First-principles data

crystal; symmetry; system; theory; remark; result; experimental value
Ti2Te; P63/mmc; on the lattice of Pt2Te; r²SCAN; -; "density of states within about 0.2 eV of the Fermi level 0.798 states/eV per atom; spin polarisation near the Fermi level -48.98 %; largest spin moment on one atom 0.871 μB"; -
SrTeF6; C2/m; -; r²SCAN; -; volume 22.6 Å³/atom; -
Hf2S; P-3m1; -; PET-OMAD-S (machine-learned potential); -; volume 18.8 Å³/atom; -
orthorhombic tungsten phosphide; -; -; HSE06; -; volume 14.3 Å³/atom; volume = 14.39 Å³/atom (diffraction)
Tl2ZnF4; I4/mmm; -; AFQMC; -; cohesive energy 3.530 eV/atom; -
Au3TeSe3Br; R3m; -; TASK; -; hole mass (harmonic mean over directions) 1.099 m_e; -
sodium cadmium phosphate (NaCdPO4); I-4; -; HLE16; -; "mean electronic relative permittivity 2.154; long-wavelength refractive index (mean over directions) 1.468; birefringence (extraordinary less ordinary index) -0.004"; -
sodium thioarsenate (Na3AsS4); I-43m; -; HSE06; -; "density 2.550 g/cm³; mean distance to the nearest neighbour 2.441 Å; lattice constant a 7.077 Å; mean distance from the As site to its 4 nearest neighbours 2.170 Å"; -
Ag3SF; R3; -; SevenNet-0 (machine-learned potential); -; "elastic constant C44 7.29 GPa; Poisson's ratio (Hill average) 0.406; longitudinal speed of sound in a polycrystal 2.854 km/s; transverse speed of sound in a polycrystal 1.136 km/s; elastic Debye temperature 140.9 K"; -
MgSc2Au; Fm-3m; -; PET-OMAD-S (machine-learned potential); without LO-TO splitting; highest zone-center phonon 277 cm-1; -
ordered Zn2Si0.5Ge0.5O4; F-43m; -; r²SCAN; -; "mean electronic relative permittivity 3.872; long-wavelength refractive index (mean over directions) 1.968; birefringence (extraordinary less ordinary index) 0.000"; -
SrCuO6I; P312; +1.5% uniaxial strain along [1-100]; r²SCAN; -; lowest optical phonon at the zone centre (negative if imaginary) 121.1 cm⁻¹; -
ZnAlAsSe; R3m; -; SevenNet-0+D3(BJ) (machine-learned potential); -; volume 22.6 Å³/atom; -
methane (CH4); C2/c; at 8 GPa; r2SCAN+rVV10; -; lowest optical phonon at the zone centre (negative if imaginary) 158.5 cm⁻¹; -
ordered MgZnSn0.5Si0.5O4; C2/m; -; HSE12; -; calculated smallest direct gap 4.990 eV; -
Ga3BSb4; P-4m2; -; LDA; without LO-TO splitting; highest zone-center phonon 486 cm-1; -